Simulation summary

H₇Rh₂Sr [Cmmm, #65] was studied in the RPA on the volume (on r2SCAN's orbitals), where its volume in the random-phase approximation equals 8.76 Å³ per atom.
Experimentally, Te4Ti5 (I4/m) has a volume of 21.65 Å³/atom (diffraction). Within the RPA on the volume (on r2SCAN's orbitals), Te₄Ti₅ [I4/m, #87] is found to have a volume in the random-phase approximation of 21.62 Å³ per atom.
Al₄O₈Si [C2/m, #12] was studied in the RPA on the volume (on r2SCAN's orbitals), where its volume in the random-phase approximation equals 9.62 Å³ per atom.
When AlCaHO5Si (P212121) is measured, the volume is 9.51 Å³/atom (diffraction). AlCaHO₅Si [P2₁2₁2₁, #19] was studied in the RPA on the volume (on r2SCAN's orbitals), where its volume in the random-phase approximation equals 9.52 Å³ per atom.